PBE gives S substituting for N (next to 2 In and 4 Sc) in ScInN2 (P4/mmm) (1 in 16) a ΔE_sub of 0.7 eV. PBE+D3(BJ) predicts that a sheet of 2H-WSSe (#186) (4 layers) (remark: doubtful) has a workfunction of 3.3 eV. rev-vdW-DF2 gives Sb2SeTe2 (#160) (remark: doubtful: the gap is so narrow that the bands may be inverted) an orientationally averaged effective hole mass (harmonic average) of 0.212 mₑ. PBEsol predicts that Na2Cu2TeO6 (#12) has a maximum spin magnetic moment on a single atom of 0.543 Bohr magnetons. rVV10 gives a sheet of C (carbon) (#69) (2 layers) (remark: doubtful) a workfunction of 4.3 eV. In experiments on C (graphene, P63/mmc), the work function is 4.34 eV (monolayer, film). PBE gives the (11-20) surface of AlIr (R-3m) (5.6 Å film) a calculated E_gap of 0.0 eV. PBE+D3(BJ) predicts that a sheet of BiSbS3 has an orientationally averaged effective hole mass (harmonic average) of 1.366 mₑ. PBE predicts that a (11-20)-oriented surface of AlN (aluminum nitride) (6.3 Å film) has an ionization potential of 5.8 eV. When AlN (P63mc) is measured, the ionisation energy is 9.5 eV (air-exposed epitaxial film, unchanged after sputter and anneal, synchrotron ARUPS). r2SCAN gives In2GaSbAs2 (#156) a lattice parameter along the a axis of 4.324 Å and a lattice constant c of 21.27 Å. r2SCAN predicts that a neutral H interstitial in VPt3 (Pm-3m) (32-atom cell) has a density of states within about 0.4 eV of the Fermi energy of 0.835 states/eV per atom, a spin polarization near the Fermi level of 59.57 %, a total magnetic moment per cell of 11.53 Bohr magnetons and a maximum spin magnetic moment on a single atom of 1.777 Bohr magnetons. PBE gives Hg2ZnCdTe4 (#121) a volume per atom of 35 Å^3/atom. LAK gives a (100)-oriented surface of Ag3PS4 (silver thiophosphate) (#31) (15.1 Å film) an electron affinity (EA) of 3.6 eV. PET-OMat-S (machine-learned potential) predicts that a neutral W vacancy in a sheet of WS2 (36-atom cell, W-rich) has a formation enthalpy of 5.8 eV. r²SCAN+rVV10 gives NbMoS2Se2 (P-6m2) (remark: doubtful) a density of states within about 0.4 eV of the Fermi energy of 0.407 states/eV per atom. r2SCAN predicts that a (110)-oriented surface of zinc-blende tin carbide (#216) (8.9 Å film, hydrogen-capped) has an electron affinity (EA) of 2.6 eV. PBE predicts that a (110)-oriented surface of SiGeC2 (#123) (4.2 Å film) has a mean nearest-neighbour (NN) spacing of 2.041 Å, a vertical distance between the film's topmost and bottommost nuclei of 2.260 Å and a minimum atomic pair distance r_min of 1.964 Å.